DFT results

| formula | symmetry | case | functional | result | expt. |
|---|---|---|---|---|---|
| titanium(III) oxychloride | - | 2D sheet, lattice parameters set to VOCl values | PW91 | work function φ 5.26 eV | - |
| MoCr3 | Cmmm | +2% uniaxial strain along [010] | DFT-PBEsol | a-axis lattice constant 2.910 Å; unit-cell parameter b 4.237 Å; unit cell dimension c 8.046 Å; ρ_calc 8.436 g/cm3; avg. NN distance rNN 2.431 Å; shortest Cr nearest-neighbour distance 2.385 Å | - |
| infinite-layer CaFeO2 | P4/mmm | lattice parameters set to CaCuO2 values | CHGNet 0.3.0 (machine-learned potential) | Hill shear modulus 43.51 GPa; Hill-averaged Young's modulus 118.2 GPa; single-crystal elastic constant C11 311.2 GPa; single-crystal elastic constant C12 177.8 GPa; single-crystal elastic constant C13 75.67 GPa; single-crystal elastic constant C33 135.0 GPa | - |
| cubic Ba2BiTaO6 | Fm-3m | +0.5% biaxial strain parallel to (110) | PET-OMat-S (machine-learned potential) | strain-induced change in total energy 0.526 meV per atom; mean biaxial stress (tension positive) 1.009 GPa | - |
| wurtzite GaP | P63mc | +1.6% biaxial strain in the (10-10) plane, other dimensions held | DFT-PBEsol | me* 0.17 mₑ | GaP (F-43m): electron mass 0.25 m_e (n-type, cyclotron mass, B along [100], pulsed-field cyclotron resonance) |
| ordered InCl0.5I0.5 | Amm2 | - | rev-vdW-DF2 | V/N 33.7 Å³/atom | - |
| cubic zirconium oxide | Fm-3m | at 8 GPa | DFT (LDA) | V/N 10.3 Å³/atom | ZrO2 (Fm-3m) at ambient pressure: volume 11.34 Å³/atom (diffraction) |
| PtCrO2 | C2/m | - | DFT-PBE | V/N 11.3 Å³/atom | - |